DFT results

Q: What does HSE06 give for Ba3MgTa2Se9 (P-3m1)?
A: The average volume per atom is 27 A^3/atom.

Task: estimate the revTPSS result for cubic double perovskite Ba$_2$BiTaO$_6$ (at 5 GPa).
Answer: average volume per atom 15 A^3/atom

Task: estimate the HSE06 result for AlSiO3 (P-31m) (+1% biaxial strain in the (0001) plane).
Answer: average volume per atom 11 A^3/atom

Q: What does PBEsol give for In3Al4As4Bi3 (R3m) (at 1 GPa)?
A: The average volume per atom is 28 A^3/atom.

Task: estimate the PET-OMAD-S (machine-learned potential) result for Ti$_3$NbCoAl$_5$ (#99) (-1% uniaxial strain along [001]).
Answer: average volume per atom 15 A^3/atom

Q: What does HSE06 give for Au$_2$Zn$_3$Ga$_3$ (#155)?
A: The average volume per atom is 16 A^3/atom.

Task: estimate the mBEEF result for BaMgC$_2$N$_4$ (#166).
Answer: average volume per atom 15 A^3/atom

Task: estimate the r2SCAN result for CoNi7Si2Ge2 (Pm) (-1% biaxial strain in the (010) plane).
Answer: average volume per atom 11 A^3/atom

Task: estimate the r2SCAN result for Mg2CdZnS4 (Cm).
Answer: average volume per atom 22 A^3/atom

Task: estimate the PBEsol result for UPdCu4 (F-43m).
Answer: average volume per atom 14 A^3/atom

Q: What does MACE-MPA-0 (machine-learned potential) give for Cs$_2$CuAuCl$_2$Br$_4$ (#139) (-3% uniaxial strain along [100])?
A: The average volume per atom is 34 A^3/atom.

Q: What does r2SCAN give for SnPt$_2$SeS$_2$ (#12)?
A: The average volume per atom is 21 A^3/atom.

Task: estimate the rev-vdW-DF2 result for monoclinic Bi4SeSTe4 (No. 12) (C2/m order with 100% unlike pairs).
Answer: average volume per atom 32 A^3/atom

Task: estimate the PBEsol result for AgInTe2 (I-42d) (at 1 GPa).
Answer: average volume per atom 32 A^3/atom
Experiment gives AgInTe2 (I-42d) at ambient pressure a volume of 33.02 Å³/atom (diffraction).

Task: estimate the rSCAN result for TlPS$_3$ (#71).
Answer: average volume per atom 25 A^3/atom
When it is measured, the volume is 24.65 Å³/atom (diffraction).

Task: estimate the r2SCAN result for Nb$_3$As$_2$ (#83).
Answer: average volume per atom 17 A^3/atom

Q: What does PBEsol give for CaFeRhP$_2$ (#119)?
A: The average volume per atom is 15 A^3/atom.

Task: estimate the PET-MAD-S 1.6 (machine-learned potential) result for HfTi$_3$Si$_4$ (#47).
Answer: average volume per atom 15 A^3/atom

Q: What does r²SCAN+rVV10 give for NiGe (#12) (+0.5% biaxial strain in the (001) plane)?
A: The average volume per atom is 13 A^3/atom.
In experiments on unstrained NiGe (Pnma), the volume is 13.40 Å³/atom (diffraction).

Q: What does PET-OMat-S (machine-learned potential) give for CsNa$_2$AsSe$_4$ (#121)?
A: The average volume per atom is 34 A^3/atom.

Task: estimate the r2SCAN result for ZnTe (P63/mmc) (at 6 GPa).
Answer: average volume per atom 26 A^3/atom
As measured, ZnTe (F-43m) at ambient pressure has a volume of 28.08 Å³/atom (diffraction).

Task: estimate the r²SCAN50 result for TiSiC$_2$ (#26).
Answer: average volume per atom 11 A^3/atom

Q: What does r²SCAN+SOC give for Cu3In (Fm-3m)?
A: The average volume per atom is 14 A^3/atom.

Task: estimate the PBEsol result for V$_4$W$_5$ (#12).
Answer: average volume per atom 14 A^3/atom

Task: estimate the r2SCAN result for Ca$_2$NiN$_2$ (#12).
Answer: average volume per atom 15 A^3/atom
As measured, Ca2NiN2 (I4/mmm) has a volume of 15.56 Å³/atom (297 K, diffraction).

Task: estimate the r2SCAN result for KAg$_3$S$_2$ (#166).
Answer: average volume per atom 23 A^3/atom

Q: What does r²SCAN+D3(BJ) give for ReW$_3$S$_4$Te$_4$ (#6)?
A: The average volume per atom is 22 A^3/atom.

Task: estimate the LAK result for Ta4AuHgC2 (P-6m2).
Answer: average volume per atom 16 A^3/atom

Task: estimate the r²SCAN+D3(BJ)-ATM result for CO$_2$ (#60) (at 3 GPa).
Answer: average volume per atom 12 A^3/atom
When CO2 (Pa-3) at ambient pressure is measured, the volume is 14.82 Å³/atom (150 K, diffraction).

Q: What does PBEsol give for RbMgAuTe$_2$ (#119)?
A: The average volume per atom is 30 A^3/atom.

Q: What does r2SCAN give for Sr2Rh2GeSi (P4mm)?
A: The average volume per atom is 25 A^3/atom.

Task: estimate the PBEsol result for Sc$_2$C (#164).
Answer: average volume per atom 18 A^3/atom